| Compound | Space group | expt. | Method | Volume [Å³/atom] |
|---|---|---|---|---|
| CSV2 | R-3m, #166 | - | r2SCAN meta-GGA | 11.6 |
| CrF4 | I41md, #109 | CrF4 (C2/c): volume = 12.42 Å³/atom (diffraction) | r²SCAN+U | 11.9 |